{"formula": "rocksalt InTe", "case": "at 2 GPa", "xc": "DFT-r2SCAN", "cell volume per atom [Å³/atom]": 29, "observed": "InTe (Fm-3m) at ambient pressure: volume = 29.22 Å³/atom (diffraction)"}
{"formula": "orthorhombic MnRb2Te2", "sg": "Ibam, orthorhombic", "xc": "DFT-PBEsol", "a-axis length [Å]": 7.545, "b-axis length [Å]": 14.53, "c-axis lattice parameter [Å]": 6.988, "ρ_calc [g/cm³]": 4.171, "average nearest-neighbor distance [Å]": 3.094, "minimum first-shell distance around Mn [Å]": 2.719, "observed": "a = 7.667, b = 14.571, c = 6.996 Å (diffraction, on the paper's own axes)"}
{"formula": "tetragonal FeTiLa2O6", "sg": "P4/mmm, tetragonal", "xc": "DFT-PBEsol", "remark": "doubtful", "largest single-site spin moment (m_max) [μ_B]": 1.659}
{"formula": "trigonal Al2Sc3InN6", "sg": "P3m1, trigonal", "case": "same cell size and shape as InGa3Al2N6", "xc": "DFT-PBEsol", "average nearest-neighbor distance [Å]": 1.932, "average Sc-site bond length (4 nearest neighbors) [Å]": 1.993}
{"formula": "Sb2SeS2", "case": "freestanding sheet", "xc": "DFT-PBE", "valence band maximum below the vacuum level [eV]": 5.5}
{"formula": "tetragonal PbCuAs", "sg": "P42/mmc, tetragonal", "xc": "DFT-PBEsol", "electronic density of states near the Fermi level (within about 0.2 eV) [states/eV per atom]": 0.220, "elastic stiffness constant C11 [GPa]": 121.0, "elastic stiffness constant C12 [GPa]": 28.12, "elastic stiffness constant C13 [GPa]": 35.41, "elastic stiffness constant C33 [GPa]": 54.10, "elastic stiffness constant C44 [GPa]": -2.45}
{"formula": "trigonal TiHf2CN2", "sg": "P-3m1, trigonal", "xc": "TPSS", "electronic density of states near the Fermi level (within about 0.2 eV) [states/eV per atom]": 0.337}
{"formula": "orthorhombic BiInCu6", "sg": "Pmm2, orthorhombic", "case": "(001) biaxial strain, ε = +3.6%", "xc": "DFT-PBE", "a-axis length [Å]": 4.417, "b-axis length [Å]": 5.881, "c-axis lattice parameter [Å]": 4.892, "ρ_calc [g/cm³]": 9.213, "average nearest-neighbor distance [Å]": 2.625, "minimum first-shell distance around In [Å]": 2.758}
{"formula": "monoclinic MoTiN2", "sg": "C2/m, monoclinic", "case": "(100) biaxial strain, ε = +1.6%", "xc": "DFT-r2SCAN", "cell volume per atom [Å³/atom]": 10}
{"formula": "wurtzite GaSb", "sg": "P63mc, hexagonal", "case": "-1% axial strain in the [0001] direction", "xc": "DFT-PBE", "remark": "without LO-TO splitting", "highest-frequency Γ mode without LO–TO splitting [cm⁻¹]": 214, "observed": "unstrained GaSb (zinc blende, F-43m): highest zone-centre phonon = 225.6 cm⁻¹ (Raman scattering)"}
{"formula": "tetragonal CrO", "sg": "P42/mmc, tetragonal", "case": "(001) biaxial strain, ε = -1.6%", "xc": "DFT-r2SCAN", "remark": "doubtful", "hole effective mass mh* harmonically averaged over directions [m0]": 3.420}
{"formula": "tetragonal PbSi7", "sg": "I-42m, tetragonal", "xc": "PET-MAD-S 1.6 (machine-learned potential)", "Voigt–Reuss–Hill shear modulus [GPa]": 44.88, "VRH Young's modulus [GPa]": 112.4, "elastic stiffness constant C11 [GPa]": 119.9, "elastic stiffness constant C12 [GPa]": 52.92, "elastic stiffness constant C13 [GPa]": 54.09, "elastic stiffness constant C33 [GPa]": 118.8}
{"formula": "rhombohedral AlPb", "sg": "R-3m, rhombohedral", "xc": "DFT-PBE", "remark": "doubtful: the k-mesh, or the interpolation on it, may be too coarse", "electronic density of states near the Fermi level (within about 0.2 eV) [states/eV per atom]": 0.473, "average Fermi velocity [10⁵ m/s]": 12.41}
{"formula": "monoclinic ZrHfO4", "sg": "Pc, monoclinic", "case": "same cell size and shape as HfTiO4", "xc": "DFT-PBEsol", "hole effective mass mh* harmonically averaged over directions [m0]": 1.259}
{"formula": "monoclinic AlGa3As4", "sg": "Cm, monoclinic", "case": "(010) biaxial strain, ε = -1.5%", "xc": "DFT (LDA)", "a-axis length [Å]": 14.55, "b-axis length [Å]": 4.016, "c-axis lattice parameter [Å]": 6.767, "ρ_calc [g/cm³]": 5.081, "average nearest-neighbor distance [Å]": 2.415, "minimum first-shell distance around Ga [Å]": 2.415}
{"formula": "SnSi4C5", "sg": "P3m1", "case": "+1.12% shear strain between [1-100] and [11-20]", "xc": "GFN1-xTB (tight binding)", "calculated direct band gap [eV]": 2.586}
{"formula": "rhombohedral In4BAsSb4", "sg": "R-3m, rhombohedral", "xc": "DFT-r2SCAN", "ρ_calc [g/cm³]": 6.952, "average nearest-neighbor distance [Å]": 2.822, "a-axis length [Å]": 4.021, "c-axis lattice parameter [Å]": 52.80, "average B-site bond length (6 nearest neighbors) [Å]": 2.637}
{"formula": "orthorhombic Ni6CoMn", "sg": "Pmm2, orthorhombic", "xc": "DFT-r2SCAN", "electronic density of states near the Fermi level (within about 0.2 eV) [states/eV per atom]": 0.884, "degree of spin polarisation around EF [%]": -69.33, "largest single-site spin moment (m_max) [μ_B]": 3.538}
{"formula": "rhombohedral ZnK4As2", "sg": "R-3m, rhombohedral", "xc": "DFT-PBEsol", "cell volume per atom [Å³/atom]": 36, "observed": "volume = 36.67 Å³/atom (293 K, diffraction)"}
{"formula": "Sr2MgWO6", "sg": "I4/m", "case": "-0.5% uniaxial strain along [001]", "xc": "DFT-PBE", "remark": "doubtful", "effective mass of electrons [m0]": 1.24}
{"formula": "monoclinic HfPbH6", "sg": "C2/m, monoclinic", "xc": "DFT-PBEsol", "calculated bandgap energy [eV]": 0.0}
{"formula": "monoclinic Sn2Hf2S7Se", "sg": "Cm, monoclinic", "xc": "SevenNet-l3i5 (machine-learned potential)", "enthalpy of formation [eV/atom]": -0.9}
{"formula": "rhombohedral CuGaInO4", "sg": "R3m, rhombohedral", "case": "-2% axial strain in the [0001] direction", "xc": "DFT-PBEsol", "electronic density of states near the Fermi level (within about 0.2 eV) [states/eV per atom]": 0.240, "degree of spin polarisation around EF [%]": -89.66, "largest single-site spin moment (m_max) [μ_B]": 0.614, "E(ε) − E(0) [meV/atom]": 1.647, "σ_uniaxial (tensile > 0) [GPa]": -2.812}
{"formula": "orthorhombic W2O3S3", "sg": "Cmmm, orthorhombic", "xc": "CHGNet 0.3.0 (machine-learned potential)", "remark": "without LO-TO splitting", "highest-frequency Γ mode without LO–TO splitting [cm⁻¹]": 566}
{"formula": "cubic In4SbAs3", "sg": "P-43m, cubic", "case": "shear strain of +3.38% between the [110] and [001] directions", "xc": "GFN1-xTB (tight binding)", "E(ε) − E(0) [meV/atom]": -5.305, "shear stress τ [GPa]": 0.301}
{"formula": "orthorhombic Ti3TaSi4", "sg": "Pmmm, orthorhombic", "xc": "DFT-PBEsol", "cell volume per atom [Å³/atom]": 15}
{"formula": "tetragonal Al2Cu", "sg": "I4/mmm, tetragonal", "case": "(001) biaxial strain, ε = +2.4%", "xc": "MACE-MPA-0 (machine-learned potential)", "cell volume per atom [Å³/atom]": 15, "observed": "unstrained Al2Cu (I4/mcm): volume = 14.96 Å³/atom (diffraction)"}
{"formula": "wurtzite AlN", "sg": "P63mc", "xc": "DFT-PBEsol", "remark": "without LO-TO splitting", "highest-frequency Γ mode without LO–TO splitting [cm⁻¹]": 715, "observed": "AlN (F-43m): highest zone-centre phonon = 646 cm⁻¹ (film, infrared spectroscopic ellipsometry)"}
{"formula": "trigonal Al3NPAs", "sg": "P3m1, trigonal", "xc": "r²SCAN+D4", "cell volume per atom [Å³/atom]": 17}
{"formula": "tetragonal ZnCdMg2S4", "sg": "P4mm, tetragonal", "xc": "MACE-MPA-0 (machine-learned potential)", "cell volume per atom [Å³/atom]": 18}
{"formula": "L10 PtMn", "case": "(001) biaxial strain, ε = +3%", "xc": "PET-OMat-S (machine-learned potential)", "remark": "doubtful: it relaxed to a cell whose proportions differ from the given one's by over 8%", "cell volume per atom [Å³/atom]": 15, "observed": "unstrained PtMn (P4/mmm): volume = 13.79 Å³/atom (diffraction)"}
{"formula": "cubic WO3", "sg": "Pm-3m, cubic", "xc": "LAK", "cell volume per atom [Å³/atom]": 14, "observed": "WO3 (P21/c): volume = 13.22 Å³/atom (diffraction)"}